[r²SCAN] Th3SnC [Cmcm]: calculated band gap Eg = 0.0 eV
[r2SCANh] mercury(II) tungstate [C2/c]: calculated band gap Eg = 3.6 eV
[revTPSS] CoIn [P6/mmm]: calculated band gap Eg = 0.0 eV
[r²SCAN] Y2TeSe2 [Immm]: calculated band gap Eg = 1.9 eV
[QSGW] Ga4SnSb2Te [I-42m]: calculated band gap Eg = 0.8 eV
[HSE] Ba5Ga6O14 [Cmc21]: calculated band gap Eg = 4.6 eV
[HSE] Ba2PbTeO6 [C2/m]: calculated band gap Eg = 3.1 eV
[HSE] Na3VOS3 [Pnma]: calculated band gap Eg = 2.9 eV
[HSE] sodium cyanamide [C2/m]: calculated band gap Eg = 4.5 eV
[HSE] Ba8HfTi7O24 [I4mm]: calculated band gap Eg = 3.4 eV
[r2SCAN+rVV10] PdIn6Sn2 [Amm2]: calculated band gap Eg = 0.0 eV
[an optimally tuned hybrid with spin-orbit coupling] Mg3TeSe2 [Cmc2_1]: calculated band gap Eg = 4.3 eV
[HSE] BiZn2VO6 [P-1]: calculated band gap Eg = 4.0 eV; vs lab value: band gap 2.4 eV (powder, diffuse reflectance)
[r²SCAN] Cs2HfTe3 [Cmcm]: calculated band gap Eg = 1.3 eV
[HSE] HfSnSi4O12 [C2/c]: calculated band gap Eg = 5.3 eV
[an optimally tuned hybrid with spin-orbit coupling] AgAl3As2Se2 [P-4m2]: calculated band gap Eg = 2.5 eV